Computed values

[WC] PdPbS (space group Pca21): average DOS within approximately ±0.4 eV of the Fermi level = 0.299 states/eV per atom
[HSE06] Y2ScAlO6 (space group C2/m): V/N = 11.2 Å^3/atom
[SevenNet-0 (machine-learned potential)] BaScB₂O₆ (space group R3̄): stiffness matrix element C44 = 19.20 GPa, Hill-averaged Poisson ratio = 0.338, polycrystalline longitudinal sound velocity = 5.293 km s⁻¹, transverse sound velocity v_t of the polycrystalline aggregate = 2.619 km s⁻¹, Debye temperature from elastic constants = 366.4 K
[r2SCAN] Sr₂Mn₄Si₃Ge (space group Amm2), under 8 GPa pressure (remark: doubtful: the cells may be in different spin or electronic states, so their differences needn't come from the stated change): V/N = 16.7 Å^3/atom
[SevenNet-0+D3(BJ) (machine-learned potential)] RbPbCl₃ (space group R3̄), ε_biax = +0.8% in the (112̄0) plane: V/N = 34.8 Å^3/atom
[r2SCAN-L] Sc₂Hf₂Pd₉Pt₃ (space group Fmm2): average DOS within approximately ±0.4 eV of the Fermi level = 0.463 states/eV per atom
[MS-PBEl] NbW₂Re₄ (space group I4mm): average DOS within approximately ±0.2 eV of the Fermi level = 0.824 states/eV per atom
[HSE06] Mg₂LiCd₃Cu₂ (space group C222): calculated VBM–CBM gap = 0.00 eV
[MACE-MPA-0 (machine-learned potential)] Tl₂MgH₄ (space group I4/mmm): E_form = 0.11 eV atom⁻¹
[HSE06] Co₃Al₄ (space group I4/mmm), ε_biax = +1.5% in the (001) plane: average DOS within approximately ±0.2 eV of the Fermi level = 0.172 states/eV per atom, near-E_F spin polarization = 29.32 %, largest on-site spin moment = 1.653 μB
[LDA+U] BaFeSb₂O₆ (space group R3): largest on-site spin moment = 3.623 μB
[EAM (force field)] AgCu (space group P4/mmm): shear modulus (VRH average) = 33.56 GPa, VRH-averaged elastic modulus E = 91.90 GPa, stiffness matrix element C11 = 175.2 GPa, stiffness matrix element C12 = 76.07 GPa, stiffness matrix element C13 = 107.8 GPa, stiffness matrix element C33 = 124.5 GPa
[BEEF-vdW] ordered Ga₀.₅Al₀.₅Bi (space group Pmm2), (001) in-plane biaxial strain of +3%, no out-of-plane cell relaxation (remark: doubtful): strain energy per atom = 13.55 meV/atom
[r2SCAN] Na₂AgTlF₆ (space group R3), under 7.5 GPa pressure: calculated VBM–CBM gap = 1.05 eV
[r2SCAN] β-HgS, +2.4% uniaxial deformation along [110]: V/N = 26.3 Å^3/atom; vs experiment: unstrained HgS (F-43m): volume = 25.05 Å³/atom (diffraction)
[r2SCAN] CoNi₂Cd (space group P4/mmm): polycrystalline longitudinal sound velocity = 4.979 km s⁻¹, transverse sound velocity v_t of the polycrystalline aggregate = 2.451 km s⁻¹, Debye temperature from elastic constants = 350.6 K